{"formula": "Rb2MnTe2", "sg": "Ibam, No. 72", "case": "-1.5% biaxial strain in the (001) plane", "lab value": "unstrained Rb2MnTe2 (Ibam): volume 39.08 Å³/atom (diffraction)", "xc": "PET-OMat-S (machine-learned potential)", "V/N [Å3/atom]": 40.1}
{"formula": "ScInAlN3", "sg": "P21, No. 4", "xc": "PET-MAD-S 1.6+D3(BJ) (machine-learned potential)", "V/N [Å3/atom]": 13.1}